crystal; symmetry; system; functional; remark; result; observed
Rb2SnCl6; P-3m1; -; PBEsol; -; atomic volume 29.0 A^3/atom; Rb2SnCl6 (Fm-3m): volume = 28.94 Å³/atom (diffraction)
Sn2GeSeS2; Cm; -; PBEsol; doubtful: the cell and its end members may not have kept one structure; Sn2GeSe3–Sn2GeS3 mixing energy (P3m1 endmembers as reference) 4.044 meV atom⁻¹; -
TiWV2Ge2 (titanium tungsten vanadium germanide); P4mm, No. 99; -; PBEsol; doubtful: the cell is unstable against strain in DFT; "elastic constant C11 210.9 GPa; elastic constant C12 239.9 GPa; elastic constant C13 129.6 GPa; elastic constant C33 365.6 GPa; elastic constant C44 86.43 GPa"; -
MgSe (magnesium selenide); Cmc21, No. 36; -; r2SCAN; -; incompressibility 50 GPa; MgSe (Fm-3m): bulk modulus = 62.8 GPa (powder, energy-dispersive X-ray diffraction under pressure)
Cs2HgF5 (cesium mercury fluoride); P4/mmm, No. 123; -; r2SCAN; without LO-TO splitting; top zone-centre optical mode 431 cm^-1; -
BaNa2Y intermetallic; P4/mmm, No. 123; -; HSE03; doubtful: it relaxed to a cell whose proportions differ from the given one's by over 8%; "DOS within ~0.2 eV of EF 1.191 states/eV per atom; mean magnitude of the group velocity on the Fermi surface 2.477 10⁵ m/s"; -
W2Al intermetallic; I4/mmm, No. 139; -; rev-vdW-DF2; without LO-TO splitting; top zone-centre optical mode 342 cm^-1; -
CsNaLiLaI6; R3, No. 146; -; PBEsol; -; heat of formation -1.57 eV/atom; -
HfZr2Cu intermetallic; P4/mmm, No. 123; -; PET-OMat-S (machine-learned potential); -; heat of formation -0.11 eV/atom; -
Be2Zn3CdSe3STe2; P1, No. 1; -; PBEsol; -; "average ε∞ 7.476; directionally averaged long-wavelength refractive index 2.734"; -
Be3ZnSe4 (beryllium zinc selenide); P-43m, No. 215; at 5 GPa; HSE06; -; computed energy band gap 3.43 eV; -
Au2In; Fd-3m; -; PBEsol; -; incompressibility 111 GPa; -